Simulation summary

Within HSE06, Ba2V3O9 [P21] (+0.75% uniaxial strain along [001]) is found to have a magnetic moment per atom of 0.07 μB per atom.

monoclinic GdLaO2 [No. 12] was studied in AM05+U, where its magnetic moment per atom equals 1.76 μB per atom.

MnIr2Al [Fm-3m] (on the lattice of MnCo2Al) was studied in PBEsol, where its magnetic moment per atom equals 0.97 μB per atom.

Within HSE06, orthorhombic WRuCoNi [No. 47] (+2% biaxial strain parallel to (001)) is found to have a magnetic moment per atom of 0.46 μB per atom.

orthorhombic La2Mn3CoGe4 [No. 21] was studied in PBEsol, where its magnetic moment per atom equals 0.53 μB per atom.

Mn2PtNi9 [P-3m1] was studied in PBEsol+SOC, where its magnetic moment per atom equals 1.01 μB per atom.

cubic Tl2VF6 [No. 225] (ε_[111] = +1.6%, uniaxial) was studied in r2SCAN, where its magnetic moment per atom equals 0.11 μB per atom.

B2 MnPd ((001) biaxial strain, ε_∥ = +2.4%, ε_⊥ = 0) was studied in SCAN (remark: not the ground state), where its magnetic moment per atom equals 2.29 μB per atom.

Within PBEsol, CoNi2In3 [P4/mmm] is found to have a magnetic moment per atom of 0.09 μB per atom.

tetragonal Mn2CoAl [No. 99] was studied in PBEsol (remark: doubtful), where its magnetic moment per atom equals 0.53 μB per atom. In the lab, Mn2CoAl (inverse Heusler, F-43m) shows a saturation moment per atom of 0.5 μB.

Mn2CoIn [F-43m] was studied in HSE06 (remark: not the ground state), where its magnetic moment per atom equals 2.62 μB per atom. As measured, it has a saturation moment per atom of 0.475 μB (polycrystal, 5 K, SQUID).

cubic Na2Rh [No. 225] (external pressure of 2 GPa) was studied in r2SCAN (remark: doubtful: the run may have ended in a false, metastable or unconverged electronic or spin state), where its magnetic moment per atom equals 0.22 μB per atom.